First-principles data

PBEsol run on Fe2Ni in I4/mmm, at 4.5 GPa finished: atomic volume = 10.6 A^3/atom
PET-MAD-S 1.6 (machine-learned potential) run on LaB12Pb in P4/mmm, under biaxial strain of -1% in the (001) plane finished: atomic volume = 10.3 A^3/atom
PBE run on Hf2ZrAl in Pmm2 finished: atomic volume = 21.0 A^3/atom
revPBE+D3(BJ) run on magnesium fluoride in Imma, initially C2/m finished: atomic volume = 19.6 A^3/atom; vs measured: MgF2 (P42/mnm): volume = 10.88 Å³/atom (diffraction)